Q: What does hybrid DFT (HSE06) give for orthorhombic Au₃SnBiSb [Cmcm]?
A: The energy of formation is 0.01 eV per atom.

Task: estimate the DFT (PBEsol) result for tetragonal SrCaS₆ [P4̄].
Answer: longitudinal speed of sound in a polycrystal 5.173 km/s, transverse speed of sound in a polycrystal 3.003 km/s and elastic Debye temperature 363.8 K

Q: What does DFT (PBEsol) give for tetragonal Ga₂AsSb [P4/nmm]?
A: The volume is 21.0 Å³ per atom.

Q: What does WC give for monoclinic MoVSi₂ [P2/m]?
A: The density of states within about 0.2 eV of the Fermi level is 0.710 states/eV per atom and the mean Fermi velocity is 5.089 10⁵ m/s.

Task: estimate the DFT (PBEsol) result for trigonal La₆Cu₂SiGeSe₁₄ [P3] (-3.6% uniaxial strain along [1-100], other dimensions held) (remark: without LO-TO splitting).
Answer: top optical phonon 428 cm⁻¹

Task: estimate the r2SCAN+D3(BJ)-ATM+SOC result for trigonal InGa₅As₃Sb₃ [P3m1] (remark: doubtful: it includes the strain energy of another functional's geometry).
Answer: energy of formation -0.28 eV per atom

Q: What does PET-OMAD-S (machine-learned potential) give for SnGe5 [P-4m2]?
A: The mean lattice thermal conductivity at 300 K is 12.98 W/(m K), the lattice thermal conductivity across the c axis at 300 K is 14.91 W/(m K), the lattice thermal conductivity along the c axis at 300 K is 9.104 W/(m K) and the mean lattice thermal conductivity at 300 K with a single isotope of each element is 13.80 W/(m K).

Q: What does PET-OMAD-S (machine-learned potential) give for CaAg5Ga [I-4m2] (remark: without LO-TO splitting)?
A: The top optical phonon is 205 cm⁻¹.

Q: What does hybrid DFT (HSE06) give for FeSi-type PdGa (on the lattice of PdAl)?
A: The density of states within about 0.2 eV of the Fermi level is 0.204 states/eV per atom.

Q: What does vdW-DF-cx give for Na3CrH6 [R-3]?
A: The lowest optical phonon at the zone centre (negative if imaginary) is 81.09 cm⁻¹.

Q: What does MACE-MPA-0+D3(BJ) (machine-learned potential) give for orthorhombic BiSbO₄ (bismuth antimonate) [Cmc2₁]?
A: The energy of formation is -1.62 eV per atom.

Task: estimate the TASK result for monoclinic InGaB₃Sb₅ [Cm] (remark: doubtful: the gap is so narrow that the bands may be crossed or inverted).
Answer: calculated band gap 0.11 eV

Q: What does MACE-MPA-0 (machine-learned potential) give for ScHfN2 [P63/mmc] (remark: without LO-TO splitting)?
A: The top optical phonon is 586 cm⁻¹.

Task: estimate the SevenNet-l3i5 (machine-learned potential) result for trigonal CdSnTeO₆ [P312].
Answer: shear modulus (Hill average) 40.63 GPa, Young's modulus (Hill average) 107.7 GPa, elastic constant C11 224.3 GPa, elastic constant C12 117.3 GPa, elastic constant C13 57.68 GPa and elastic constant C33 107.0 GPa

Task: estimate the SevenNet-0 (machine-learned potential) result for rhombohedral Ga₂Al₃N₃P₂ [R3m].
Answer: bulk modulus 85 GPa

Q: What does DFT (r2SCAN) give for orthorhombic HfTi₂N₂ [Immm]?
A: The density of states within about 0.2 eV of the Fermi level is 0.388 states/eV per atom, the Drude plasma energy (mean over directions) is 4.085 eV and the resistivity times mean free path, ρλ (mean over directions) is 13.95 10⁻¹⁶ Ω m².

Task: estimate the rMS-RPBEl result for tetragonal SrZrPd₂ [P4/mmm] (-0.5% biaxial strain in the (001) plane).
Answer: density of states within about 0.2 eV of the Fermi level 0.639 states/eV per atom, mean Fermi velocity 4.167 10⁵ m/s, energy relative to the unstrained cell 0.617 meV/atom and mean in-plane stress, positive in tension -0.708 GPa

Task: estimate the DFT (r2SCAN) result for tetragonal SnSe₂ (tin diselenide) [I4̄2d] (on the lattice of GeSe2).
Answer: mean distance to the nearest neighbour 2.523 Å and mean distance from the Sn site to its 4 nearest neighbours 2.523 Å

Task: estimate the optB86b-vdW result for monoclinic CaN₂Cl₂ [C2/m].
Answer: volume 25.2 Å³ per atom

Q: What does DFT (r2SCAN) give for cubic NiAlSb [F4̄3m]?
A: The volume is 17.2 Å³ per atom.

Task: estimate the DFT (PBEsol) result for trigonal K₃Ta₂NbO₉ [P3̄m1].
Answer: volume 12.7 Å³ per atom

Task: estimate the SevenNet-0 (machine-learned potential) result for tetragonal BaAgSi₃ [I4mm].
Answer: shear modulus (Hill average) 12.98 GPa, Young's modulus (Hill average) 36.53 GPa, elastic constant C11 77.60 GPa, elastic constant C12 54.05 GPa, elastic constant C13 59.15 GPa and elastic constant C33 95.06 GPa

Task: estimate the hybrid DFT (HSE06) result for BaSr2S3 [Immm] (remark: doubtful).
Answer: mean electron mass 0.42 electron masses

Q: What does DFT (PBEsol) give for monoclinic In₂GaAsP₂ [Cm]?
A: The energy of formation is -0.01 eV per atom.

Q: What does hybrid DFT (HSE06) give for trigonal Hf₃C₂N [P3̄m1]?
A: The bulk modulus is 258 GPa.

Q: What does AFQMC give for rock-salt thallium bromide?
A: The volume is 36.6 Å³ per atom.
As measured, TlBr (Pm-3m) has a volume of 31.52 Å³/atom (diffraction).

Task: estimate the hybrid DFT (HSE06) result for monoclinic CdZn₃Se₂Te₂ [Pm] (-3.6% biaxial strain in the (010) plane) (remark: without LO-TO splitting).
Answer: top optical phonon 225 cm⁻¹

Task: estimate the hybrid DFT (HSE06) result for hexagonal VRu₃ [P6₃/mmc].
Answer: lowest optical phonon at the zone centre (negative if imaginary) -101.2 cm⁻¹

Q: What does PET-MAD-S 1.6+D3(BJ) (machine-learned potential) give for rhombohedral AlBAs₂ [R3m] (-1% biaxial strain in the (0001) plane)?
A: The volume is 17.7 Å³ per atom.

Q: What does DFT (r2SCAN) give for tetragonal V₃Al [P4/mmm] (-2.4% biaxial strain in the (100) plane) (remark: without LO-TO splitting)?
A: The top optical phonon is 355 cm⁻¹.

Q: What does DFT (r2SCAN) give for orthorhombic TaCr₂N [Cmmm]?
A: The lowest optical phonon at the zone centre (negative if imaginary) is 148.3 cm⁻¹.

Q: What does hybrid DFT (HSE06) give for ZrAuGe [P-6m2]?
A: The volume is 18.2 Å³ per atom.